DFT results

| formula | space group | system | theory | remark | result | experiment |
|---|---|---|---|---|---|---|
| Ti2TaVC4 | R-3m | - | r2SCAN meta-GGA | - | V/N 10 Å3/atom | - |
| Mg2Ga2O5 | R3m | - | MACE-MPA-0+D3(BJ) (machine-learned potential) | - | formation energy from the elements -2.4 eV/atom | - |
| SrMgTl2 | Fm-3m | - | TPSS | - | formation energy from the elements -0.3 eV/atom | - |
| TiSi2-type titanium digermanide | - | +2% (100) biaxial strain | r2SCAN meta-GGA | without LO-TO splitting | maximum zone-center phonon frequency (no LO-TO splitting) 282 cm⁻¹ | - |
| BaSbAs | P3m1 | - | r2SCAN meta-GGA | - | lattice parameter a 4.855 Å; lattice parameter c 4.822 Å; density 5.636 g/cc; avg. NN distance rNN 3.066 Å | - |
| Cu4Hg2SiGeS8 | Pm | - | r²SCAN+rVV10 | - | V/N 19 Å3/atom | - |
| ScNb2Si | P4/mmm | - | HSE06 hybrid DFT | - | V/N 17 Å3/atom | - |
| TiFeNiAl | F-43m | +1.5% (001) biaxial strain | PBEsol+SOC | - | density of states within about 0.2 eV of the Fermi energy 0.791 states/eV per atom; largest atomic spin magnetic moment 0.335 μB; largest magnitude of the atomic orbital moment μL 0.008 μB | - |
| Ta2AlCo5 | C222 | - | DFT (PBEsol) | - | formation energy from the elements -0.3 eV/atom | - |
| calcium pyrovanadate | P-1 | - | HSE06+BSE | - | binding energy of the lowest zero-momentum exciton 1.823 eV; excitation energy of the lowest-lying bright excitonic state 3.494 eV; BSE refractive index at 589 nm 2.129 | - |
| Al8P5Sb3 | Pm | +2.25% (010) biaxial strain | HSE06 hybrid DFT | - | V/N 24 Å3/atom | - |
| Cd5Be3Se4Te4 | R3m | - | r2SCAN meta-GGA | - | me* 0.15 mₑ | - |
| LaSc3N4 | P-6m2 | - | DFT (PBEsol) | - | V/N 15 Å3/atom | - |
| AlB3As4 | R3m | at 16 GPa | GFN1-xTB (tight binding) | - | V/N 14 Å3/atom | - |
| Sr4Sn2TeSe5 | C2/m | - | r2SCAN meta-GGA | - | mean distance d_avg of the 6 nearest atoms from the Sr site 3.174 Å | - |
| MgRuAs | P4/nmm | - | DFT (PBEsol) | - | density of states within about 0.2 eV of the Fermi energy 0.568 states/eV per atom; modulus of rigidity (Hill average) 42.06 GPa; VRH-averaged elastic modulus E 111.9 GPa; stiffness matrix element C11 197.6 GPa; stiffness matrix element C12 83.72 GPa; stiffness matrix element C13 62.84 GPa | - |
| MgTaGe | P4/nmm | - | optB88-vdW | doubtful: it includes the strain energy of another functional's geometry | formation energy from the elements -0.3 eV/atom | - |
| ZrMoS4 | Pmmn | uniaxially strained by +1.2% along [100] | GFN1-xTB (tight binding) | doubtful: it relaxed to a cell whose proportions differ from the given one's by over 8% | theoretical band-gap energy 0.1 eV | - |
| Mn6SiGe2 | P-62m | - | MACE-MPA-0 (machine-learned potential) | doubtful: it relaxed to a cell whose proportions differ from the given one's by over 8% | formation energy from the elements -0.2 eV/atom | - |
| niobium(II) oxide | Pm-3m | - | r2SCAN meta-GGA | - | min. optical phonon freq. at Γ (imag. as negative) 132.9 cm⁻¹ | - |
| Rb2BaSrSb2 | P-4m2 | - | HSE06 hybrid DFT | - | formation energy from the elements -0.8 eV/atom | - |
| RuCo2Ag | P3m1 | - | r2SCAN meta-GGA | - | lattice parameter a 2.650 Å; lattice parameter c 8.704 Å; density 10.25 g/cc; avg. NN distance rNN 2.502 Å | - |
| Ca3AlGa2Si2NbO14 | C2 | uniaxially strained by -0.5% along [100] | DFT (PBEsol) | - | theoretical smallest valence-to-conduction band gap at the same k-point 3.812 eV | - |
| LuSnSbO6 | P312 | - | DFT (PBEsol) | - | min. optical phonon freq. at Γ (imag. as negative) 116.9 cm⁻¹; average electronic part of the relative permittivity 4.169; zero-frequency electronic refractive index (directional average) 2.042; optical birefringence (extraordinary minus ordinary) -0.120 | - |
| TaNb2VN4 | Pmm2 | - | DFT (PBEsol) | - | K0 340 GPa | - |
| Ba2ZrMnO6 | Fm-3m | - | WC | not the ground state | magnetic moment per atom 0.3 μ_B/atom | - |
| In4Ga3P3As4 | R3m | uniaxially strained by +3% along [0001] | r2SCAN meta-GGA | without LO-TO splitting | maximum zone-center phonon frequency (no LO-TO splitting) 346 cm⁻¹ | - |
| SrCd2F6 | P-31m | - | DFT (PBEsol) | without LO-TO splitting | maximum zone-center phonon frequency (no LO-TO splitting) 406 cm⁻¹ | - |
| TaPd | P4/mmm | - | HSE06 hybrid DFT | - | K0 222 GPa | - |
| Ca6ZrSe8 | Fm-3m | -1.5% (001) biaxial strain | DFT (PBEsol) | - | V/N 26 Å3/atom | - |
| Sn2Si7C | R3m | -1.5% (0001) biaxial strain | r²SCAN+SOC | - | density of states within about 0.2 eV of the Fermi energy 0.105 states/eV per atom | - |
| RbAuS | Cmcm | - | PET-OMAD-S (machine-learned potential) | - | V/N 29 Å3/atom | volume = 29.63 Å³/atom (diffraction) |